Computed values

At the GGA-PBEsol level, B2 AuZn shows a B<sub>0</sub> of 143 GPa. When AuZn (Pm-3m) is measured, the bulk modulus is 138.4 GPa (single crystal, from measured elastic constants).

At the r²SCAN level, Zr<sub>2</sub>CN [P4/mmm, #123] (1/1 superlattice) shows a resistivity ρ at 300 K of 15 μΩ·cm.

At the PET-MAD-S 1.6 (machine-learned potential) level, MgCNi3 [Pm-3m] (remark: without LO-TO splitting) shows a highest Γ-point phonon frequency of 600 cm^-1.

At the PET-OMAD-S (machine-learned potential) level, InBN<sub>2</sub> [P-4m2, #115] (remark: without LO-TO splitting) shows a highest Γ-point phonon frequency of 888 cm^-1.

At the PBE0@PBE level, InAl<sub>2</sub>BN<sub>4</sub> [P-42m, #111] (ε_[001] = +2%, uniaxial) shows a computed minimum vertical band gap of 3.980 eV.

At the PBEsol on HSE06 bands + spin-orbit coupling level, α-MgH<sub>2</sub> (+2.25% shear, axes [001] and [100]) shows a spherically averaged electron mobility μ<sub>n</sub> (300 K) of 144.2 cm²/(V s).

According to GGA-PBEsol, Ca<sub>2</sub>NH [R-3m, #166] has a c<sub>33</sub> of 78.97 GPa, a c<sub>44</sub> of 31.36 GPa, a ν<sub>H</sub> of 0.205, a v<sub>L</sub> (polycrystal) of 6.582 km s⁻¹, a transverse sound velocity v<sub>t</sub> of the polycrystalline aggregate of 4.011 km s⁻¹ and a Θ<sub>D</sub> (elastic) of 528.4 K.

At the revPBE level, TiMo [Cmme] shows a mean density of states in a window of roughly ±0.2 eV centred on E<sub>F</sub> of 1.425 states/eV per atom and a ⟨v<sub>F</sub>⟩ of 2.856 10⁵ m/s.

According to r²SCAN, Ta2VN3 [P-62m] has a frequency of the lowest Γ-point optical mode (negative values denote imaginary frequencies) of 189.6 cm^-1, a phonon resistivity ρ<sub>ph</sub> perpendicular to c at T = 300 K of 20.11 μΩ·cm, a phonon resistivity ρ<sub>ph</sub> parallel to c at T = 300 K of 23.21 μΩ·cm and a mean free path of electrons at 300 K of 16.13 nm.

At the GGA-PBEsol level, MgInAlO<sub>4</sub> [R3m, #160] shows a crystallographic density D<sub>x</sub> of 4.887 g/cm^3, an avg. NN distance r<sub>NN</sub> of 1.944 Å, a unit cell dimension a of 3.281 Å, a lattice constant c of 25.16 Å and a mean bond length between the Mg site and its 4 nearest neighbours of 1.967 Å.

According to GGA-PBEsol, TiSiC<sub>2</sub> [P-4m2, #115] (ε<sub>biax</sub> = -0.8% in the (110) plane) has a B<sub>0</sub> of 194 GPa.

At the GGA-PBEsol level, AlB2-type HfB<sub>2</sub> [P6/mmm, #191] (under uniaxial strain of -2.4% in the [0001] direction, other dimensions fixed) shows a resistivity ρ at 300 K of 4 μΩ·cm. As measured, unstrained HfB2 (P6/mmm) has a resistivity of 11 μΩ cm.

According to r²SCAN, TiZrN<sub>2</sub> [P-6m2, #187] (lattice fixed to that of HfZrN<sub>2</sub>) has a resistivity ρ at 300 K of 37 μΩ·cm.

According to r²SCAN, TiTaC [P3m1, #156] (lattice fixed to that of TiWC) has a computed band gap of 0.0 eV.

At the AM05 level, Li [Fm-3m, #225] shows a B<sub>0</sub> of 13 GPa. Experiment gives Li (Im-3m) a bulk modulus of 11.5 GPa (compressibility).

According to LDA, antifluorite K<sub>2</sub>O [Fm-3m, #225] (remark: without LO-TO splitting) has a highest Γ-point phonon frequency of 246 cm^-1.

According to MS2, half-Heusler TiNiSn [F-43m, #216] (2.5 GPa) has a V/N of 17 A^3/atom. In the lab, TiNiSn (F-43m) at ambient pressure shows a volume of 17.47 Å³/atom (diffraction).

At the r²SCAN level, Na<sub>4</sub>Br<sub>3</sub>F [Pm-3m, #221] (remark: doubtful: it includes the strain energy of another functional's geometry) shows a formation energy referenced to the Fm-3m phases of NaF and NaBr of 138.6 meV/atom.

According to LDA, NiRu<sub>2</sub>Al<sub>3</sub> [P-3m1, #164] has a ΔH<sub>f</sub> of -0.7 eV/atom.

According to GGA-PBEsol, antifluorite Rb2Se [Fm-3m] (-2.25% biaxial strain in the (001) plane) has an average electron effective mass of 0.31 m0.

According to GGA-PBEsol, NbTaN<sub>2</sub> [P-3m1, #164] has a ρ × λ (directional average) of 15.70 10⁻¹⁶ Ω m², a ρ<sub>0λ</sub> within the basal plane of 15.02 10⁻¹⁶ Ω m², a bulk resistivity × MFP, c direction of 17.24 10⁻¹⁶ Ω m², a ν<sub>H</sub> of 0.247, a v<sub>L</sub> (polycrystal) of 7.227 km s⁻¹ and a transverse sound velocity v<sub>t</sub> of the polycrystalline aggregate of 4.189 km s⁻¹.

At the HSE level, zinc-blende CdS shows a computed minimum vertical band gap of 1.872 eV. When it is measured, the band gap is 2.5 eV (cubic, 298 K).

According to GGA-PBEsol, epsilon-TaN [P-62m, #189] (6 GPa) has a resistivity ρ at 300 K of 10 μΩ·cm. When TaN (ε, P-62m) at ambient pressure is measured, the resistivity is 128 μΩ cm.

At the LDA level, BaMg<sub>2</sub>Bi<sub>2</sub> [P-3m1, #164] shows a harmonic mean of the directional hole effective masses of 0.111 m0.